Simulation summary

| Formula | Symmetry | System | Method | Remark | Calculated band gap [eV] | lab value |
|---|---|---|---|---|---|---|
| monoclinic ordered Ge0.25Si0.75 | P2/m | - | PBEsol | doubtful: the gap is so narrow that the bands may be crossed or inverted | 0.13 | - |
| rhombohedral Ge4As7N | R3 | - | vdW-DF-cx | - | 0.00 | - |
| Mn3FeCo2Ni2 | C222 | - | PBEsol+DMFT | - | 0.00 | - |
| Ca2SeTe | P4/mmm | - | r²SCANh | - | 2.72 | - |
| cubic RbBaAs | F-43m | cell parameters taken from RbBaP | HSE06 | - | 1.52 | - |
| Cd4Zn2STe5 | P3m1 | - | r²SCAN+D3(BJ) | - | 0.60 | - |
| tetragonal MnAgZnIn | P4mm | - | HISS | - | 0.00 | - |
| orthorhombic In2Ga3P3Te3 | Pmm2 | - | LDA | - | 0.00 | - |
| tetragonal HgPbS2 | P-4m2 | at a pressure of 0.5 GPa | PBE0+SOC | - | 1.78 | - |
| CsKNb2O6 | R3m | - | PBEsol | - | 2.62 | - |
| hexagonal K2HfH6 | P-62m | - | r2SCAN | - | 4.24 | - |
| M'-lutetium tantalate | P2/c | +2.4% (100) biaxial strain | r2SCAN | - | 4.73 | - |
| orthorhombic MgSnAs2 | Pna2_1 | cell parameters taken from MgGeAs2 | PBEsol | - | 1.03 | - |
| triclinic SnPbCl4 | P-1 | - | r2SCAN | - | 3.29 | - |
| Sc7InO12 | Pm | - | r2SCAN | - | 3.18 | - |
| B1 lead sulfide | - | - | rVV10 | - | 0.44 | band gap 0.41 eV (powder, diffuse reflectance) |